{"compound": "CdZn4O5", "space_group": "I-4m2", "system": "(100) surface, ending in CdZn4O5 over CdZn4O5, from the bulk band edges", "method": "r²SCAN", "EA [eV]": 5.2}
{"compound": "CrVO4-type VPO4", "space_group": "Cmcm", "system": "(112) surface, outermost layer O, subsurface O, from the bulk band edges", "method": "HSE06", "EA [eV]": 4.4}
{"compound": "Ca3Ge2As4", "space_group": "P21/c", "system": "(100) surface, outermost layer Ca (out of CaGe), subsurface a half-occupied layer of As, As, Ge (out of CaGe) and 2 Ca, from the bulk band edges", "method": "HSE06", "EA [eV]": 2.2}
{"compound": "TiMg4N4", "space_group": "P-1", "system": "(001) surface, outermost layer a half-occupied layer of Mg, subsurface N, from the bulk band edges", "method": "HSE06", "EA [eV]": 1.9}
{"compound": "Sr3NiNb2O9", "space_group": "P-3m1", "system": "(10-11) surface, ending in half a plane of NiO2 over SrO, from the bulk band edges", "method": "HSE06", "EA [eV]": 2.3}
{"compound": "V3IrO9", "space_group": "C2/c", "system": "(001) surface, outermost layer a half-occupied layer of IrO, subsurface O, from the bulk band edges", "method": "r²SCAN+U", "EA [eV]": 5.8}
{"compound": "WCdSr2O6", "space_group": "P21/c", "system": "(001) surface, outermost layer a half-occupied layer of Sr, subsurface O, from the bulk band edges", "method": "r²SCAN", "EA [eV]": 0.6}
{"compound": "TiCaN2", "space_group": "Pmmn", "system": "(010) surface, outermost layer TiCaN2, subsurface TiCaN2, from the bulk band edges", "method": "HSE06", "EA [eV]": 2.5}
{"compound": "tetragonal scheelite NbLuO4", "system": "(101) surface, outermost layer O, subsurface Lu, from the bulk band edges", "method": "r²SCAN", "EA [eV]": 1.8}
{"compound": "Sr2SnO8H8", "space_group": "P21/c", "system": "(010) surface, outermost layer H, subsurface O, from the bulk band edges", "method": "HSE06", "EA [eV]": 1.1}
{"compound": "C3H6N7NaO2", "space_group": "C2/c", "system": "(11-2) surface, outermost layer H (out of CH2NO2), subsurface N (out of HN2), N, C (out of CN2), CN, 2 N (out of CN2), HN (out of HN2), CNO (out of CH2NO2), Na2H5 (out of Na2H6), CH2NO2, HN2, N, CN2, CN, CN, CN2, N, HN2, CH2NO2 and Na2H6, from the bulk band edges", "method": "r²SCAN+rVV10", "EA [eV]": 2.6}
{"compound": "rock-salt NaBr", "space_group": "Fm-3m", "system": "(210) surface, ending in NaBr over NaBr, from the bulk band edges", "measured": "NaBr (Fm-3m): electron affinity 0.4 eV (experimental parameter quoted from the review by Poole et al.)", "method": "HSE06", "EA [eV]": 1.6}
{"compound": "Sr4Sn3O10", "space_group": "I4/mmm", "system": "(102) surface, ending in SnO2 over SrO, SrO, SnO2 and SrO, from the bulk band edges", "method": "r²SCAN", "EA [eV]": 2.7}
{"compound": "RbMg(CO3)F", "space_group": "P-62m", "system": "(0001) surface, ending in MgCO3 over RbF, from the bulk band edges", "method": "r²SCAN", "EA [eV]": 0.7}
{"compound": "La4N2Se3", "space_group": "C2/c", "system": "(110) surface, outermost layer LaN, subsurface Se, from the bulk band edges", "method": "HSE06", "EA [eV]": 2.3}
{"compound": "pyrite-type ZnS2", "system": "(110) surface, outermost layer S, subsurface Zn2S2, from the bulk band edges", "method": "r²SCAN", "EA [eV]": 3.7}